Calculated properties

Crystal; Space group; Case; Theory; Remark; Volume [Å³ per atom]; measured
MgCdZnO3; P3m1, trigonal; uniaxial strain ε = +1.5% along [1-100]; r2SCAN; -; 13.3; -
Ga3Al2PAs4; R3m; -2.4% uniaxial strain along [11-20]; HSE06; -; 22.1; -
CuNb2Sb3; P-4m2, tetragonal; uniaxial strain ε = +0.75% along [001]; TM; -; 19.3; -
TaW3Mo4; Pmmm, orthorhombic; -; HISS; -; 15.7; -
CsKZrF6; P312, trigonal; -; LDA; -; 21.1; -
BaCdS2O8; R-3, rhombohedral; -; PBEsol; -; 13.4; -
Cs2Na3LiAsP; Pm, monoclinic; -; PBEsol; -; 30.5; -
orthorhombic CuGeO3; Pmma, orthorhombic; -; rVV10; not the ground state; 12.3; volume 11.95 Å³/atom (diffraction)
MgTe; Fm-3m, cubic; 1 GPa; SCAN; -; 25.7; MgTe (P63mc) at ambient pressure: volume 32.42 Å³/atom (diffraction)
InAlPSb; Pmm2, orthorhombic; -2% equibiaxial strain in (001); r2SCAN; -; 26.7; -
CuBr3; R-3m, rhombohedral; -; PET-OMAD-S (machine-learned potential); -; 25.2; -
K2BaO2; P-3m1; -; MACE-MPA-0 (machine-learned potential); -; 22.9; -
Hg5Se2Te3; R3m, rhombohedral; -; GAM; -; 36.8; -
MgCdZn2O4; I-4m2, tetragonal; +2% equibiaxial strain in (001); PBEsol; -; 10.8; -
HfZnCuAl; F-43m, cubic; -; HSE06; -; 15.6; -
Ba2ZnAl7; P-4m2, tetragonal; -; r2SCAN; -; 23.4; -